Calculated properties

r2SCAN run on Sn₂O₃, Sb atom occupying a Sn lattice site (6-fold site) in a sheet, 1 in 12 (remark: doubtful) finished: valence band maximum below the vacuum level = 4.38 eV
HSEsol run on LiMgInO₃ (space group Imm2), (010) face, 6.4 Å film finished: valence band maximum below the vacuum level = 6.28 eV
r2SCAN+rVV10 run on AcScTeO6 (space group P312), (11-20) surface, 10.7 Å film finished: valence band maximum below the vacuum level = 6.86 eV
TASK run on RbIrTe₂ (space group R3̄m), (112̄0) face, 8.2 Å film finished: valence band maximum below the vacuum level = 3.06 eV
LDA run on Cd₅OS₄ (space group I4̄m2), (100) face, 4.1 Å film (remark: doubtful: the cells may differ in a second way, such as a distortion that only some of them made, so their differences needn't come from the stated change) finished: valence band maximum below the vacuum level = 5.91 eV
vdW-DF2 run on Tl₄InBr₅ (space group I4/m), (110) face, 14.6 Å film finished: valence band maximum below the vacuum level = 5.30 eV
r2SCAN+SOC run on MgSn₂Sb₂ (space group Cmc2₁), (010) face, 8.6 Å film finished: valence band maximum below the vacuum level = 4.46 eV
optB86b-vdW run on InAl₂N₃ (space group Imm2), (010) face, 14.6 Å film finished: valence band maximum below the vacuum level = 5.85 eV
HSEsol+SOC run on ThNiPb (space group F4̄3m), (110) face, 9.3 Å film finished: valence band maximum below the vacuum level = 3.59 eV
PBEsol run on Rb₂NiAs₂ (space group Cmcm), (100) face, 6.8 Å film finished: valence band maximum below the vacuum level = 1.54 eV
HSE06 run on AlB₃As₄ (space group R3m), (112̄0) face, 3.5 Å film (remark: doubtful: this k-mesh is coarse for a metal) finished: valence band maximum below the vacuum level = 6.04 eV
PBEsol run on ordered In₀.₈Ga₀.₂P (space group I4̄), (100) face, 18.3 Å film finished: valence band maximum below the vacuum level = 4.73 eV
LDA run on YHSe₂ (space group P2₁/m), freestanding sheet, 1 layer finished: valence band maximum below the vacuum level = 6.09 eV
r2SCAN run on CaCuAs (space group P-6m2), (11-20) surface, 8.1 Å film finished: valence band maximum below the vacuum level = 3.58 eV
r2SCAN+rVV10 run on GeS (space group P3m1), freestanding sheet, 3 layers (remark: doubtful) finished: valence band maximum below the vacuum level = 6.38 eV [expt.: GeS (orthorhombic (GeS-type, Pnma)): ionisation energy 5.7 eV (photoemission)]
r2SCAN+D3(BJ)-ATM run on IrP₂ (space group P2₁/c), (010) face, 11.6 Å film finished: valence band maximum below the vacuum level = 5.28 eV
HSE06 run on CsInVCl6 (space group P312), (11-20) surface, 13.0 Å film (remark: not the ground state) finished: valence band maximum below the vacuum level = 5.87 eV
MS1 run on MnNi₂S₆ (space group C2/m), freestanding sheet, 1 layer finished: valence band maximum below the vacuum level = 5.86 eV
r2SCAN+D3(BJ) run on In2Ga4Te5Se (space group Cm), sheet, 1 layer (remark: doubtful) finished: valence band maximum below the vacuum level = 5.30 eV
r2SCAN run on GaAl₂PSb₂ (space group Cm), (010) face, 4.2 Å film finished: valence band maximum below the vacuum level = 5.51 eV
r2SCAN run on HfSnPtSe₆, freestanding sheet finished: valence band maximum below the vacuum level = 6.08 eV
BEEF-vdW run on ZnSb₂ (space group P2₁/c), (001) face, 8.6 Å film finished: valence band maximum below the vacuum level = 4.70 eV
HSE06+D3 run on AuHS (space group Aem2), freestanding sheet, 3 layers finished: valence band maximum below the vacuum level = 5.38 eV
HSE06 run on TlMnSbI₆ (space group P312), (112̄0) face, 11.3 Å film finished: valence band maximum below the vacuum level = 6.60 eV